Calculated properties

AgCu4In (P-6m2)
functional: MACE-MPA-0 (machine-learned potential)
average volume per atom: 14.9 A^3/atom

6H-GeC (P6_3mc), relaxed from P63mc
functional: DFT-LDA
average volume per atom: 11.9 A^3/atom

CuGaSiO4 (Cc), (001)-plane biaxial strain: -1%
functional: r2SCAN meta-GGA
average volume per atom: 11.1 A^3/atom

monoclinic ZrO2 (P2_1/c), (010)-plane biaxial strain: -1.6%
functional: rigid-ion Morse (force field)
average volume per atom: 11.6 A^3/atom
experiment: unstrained ZrO2 (P21/c): volume = 11.73 Å³/atom (298 K, diffraction)